[optB88-vdW] GaMgRhZn (space group F-43m, no. 216): formation energy per atom = -0.35 eV/atom
[PBEsol+SOC] H6INa (space group R-3m, no. 166) (remark: doubtful): conduction-band effective mass = 0.30 m₀
[DFT (r2SCAN)] CoSn4 (space group Ccce, no. 68): N(E) within ~0.4 eV of EF = 0.419 states/eV per atom
[optB88-vdW] BTa (space group Cmcm, no. 63), -0.75% uniaxial strain along [001] (remark: without LO-TO splitting): highest Γ-point phonon frequency = 582 cm-1
[rMS-RPBEl] ClF3 (space group Cmc21): calculated band gap = 3.00 eV
[DFT (PBEsol)] β-Mo2O8Zr, -0.75% uniaxial strain along [001]: minimum optical phonon frequency ω_min at the Γ point (imaginary modes negative) = 62.99 cm-1, average electronic part of the relative permittivity = 4.972, isotropically averaged refractive index n(λ → ∞) = 2.230
[hybrid DFT (HSE06)] BaMg2O3 (space group P-3m1, no. 164): calculated band gap = 2.56 eV
[DFT (r2SCAN)] AuCTi2 (space group R-3m, no. 166): resistivity–mean free path product in the basal plane = 10.26 10⁻¹⁶ Ω m², c-axis resistivity–mean free path product = 24.83 10⁻¹⁶ Ω m²
[DFT (r2SCAN)] HgZnSe2 (space group Pmc21): minimum optical phonon frequency ω_min at the Γ point (imaginary modes negative) = 21.41 cm-1, lattice thermal conductivity at 300 K, averaged over x, y and z = 1.344 W/(m·K), isotopically pure lattice thermal conductivity κ_pure at 300 K, averaged over x, y and z = 1.352 W/(m·K)
[mBEEF] SeSi2TeZr2 (space group P4mm, no. 99), +2% biaxial strain in the (110) plane, other dimensions held (remark: doubtful: it relaxed to a cell whose proportions differ from the given one's by over 8%): N(E) within ~0.2 eV of EF = 0.233 states/eV per atom, elastic strain energy = 4.642 meV/atom, average in-plane stress (tensile positive) = 1.749 GPa
[DFT (r2SCAN)] Al2Ta (space group P6_222, no. 180), at 10 GPa: calculated band gap = 0.00 eV
[hybrid DFT (HSE06)] Ge5Si3 (space group R3m, no. 160), +2.4% uniaxial strain along [11-20]: calculated band gap = 0.84 eV
[optB88-vdW] Al3GaN4 (space group P-4m2, no. 115), +1% biaxial strain in the (100) plane: calculated min. direct gap = 3.453 eV [expt.: Al0.75Ga0.25N (alloy, wurtzite, P63mc): band gap = 5.25 eV (film, 300 K, deep-UV photoluminescence)]
[DFT (PBEsol)] Nb8Tl (space group Fmmm, no. 69): N(E) within ~0.2 eV of EF = 0.945 states/eV per atom, G_Hill = 55.04 GPa, Young's modulus (Voigt–Reuss–Hill average) = 149.5 GPa, Poisson's ratio (Hill) = 0.358, aggregate compressional wave velocity VP = 5.062 km/s, vt (polycrystal) = 2.380 km/s
[hybrid DFT (HSE06)] Al2NiTi (space group Cmcm, no. 63), on the lattice of ScNiAl2: calculated band gap = 0.00 eV
[HSE06+D3(BJ)] HfSSe (space group P3m1, no. 156): calculated band gap = 1.42 eV
[DFT (r2SCAN)] AlBGa4N6 (space group R3, no. 146), +2% uniaxial strain along [0001], other dimensions held: minimum optical phonon frequency ω_min at the Γ point (imaginary modes negative) = 163.8 cm-1, average electronic part of the relative permittivity = 5.242, isotropically averaged refractive index n(λ → ∞) = 2.289, birefringence Δn (ne − no) = 0.088
[hybrid DFT (HSE06)] InLaLi4 (space group Cmmm, no. 65): compression modulus = 28 GPa
[rSCAN] CuInZnZr (space group F-43m, no. 216): atomic volume = 17.0 Å^3/atom
[GFN1-xTB (tight binding)] rocksalt PbSe (space group Fm-3m, no. 225), -1.2% uniaxial strain along [111]: atomic volume = 25.9 Å^3/atom [expt.: unstrained PbSe (Fm-3m): volume = 28.45 Å³/atom (120 K, diffraction)]
[GLLB-SC] BeCd4MgSe2Te4 (space group C2, no. 5), +2% uniaxial strain along [010]: calculated min. direct gap = 1.721 eV
[DFT (PBEsol)] AsAu2Ca2P (space group C2/m, no. 12): G_Hill = 37.40 GPa, Young's modulus (Voigt–Reuss–Hill average) = 95.95 GPa, highest Γ-point phonon frequency of the simulation cell = 308.5 cm-1, E_mix (ref. CaAuAs and CaAuP, both P63mc) = 0.430 meV/atom, Poisson's ratio (Hill) = 0.283, aggregate compressional wave velocity VP = 4.020 km/s
[PET-OMAD-S (machine-learned potential)] CNRu2Ti2 (space group Imm2, no. 44): G_Hill = 96.81 GPa, Young's modulus (Voigt–Reuss–Hill average) = 249.4 GPa, Poisson's ratio (Hill) = 0.288, aggregate compressional wave velocity VP = 6.511 km/s, vt (polycrystal) = 3.551 km/s, Debye temperature ΘD from the average sound velocity = 519.8 K
[DFT (r2SCAN)] zinc-blende ZnSe (space group F-43m): lattice thermal conductivity at 300 K, averaged over x, y and z = 19.63 W/(m·K), isotopically pure lattice thermal conductivity κ_pure at 300 K, averaged over x, y and z = 20.87 W/(m·K) [expt.: thermal conductivity = 19 W/(m K) (300 K)]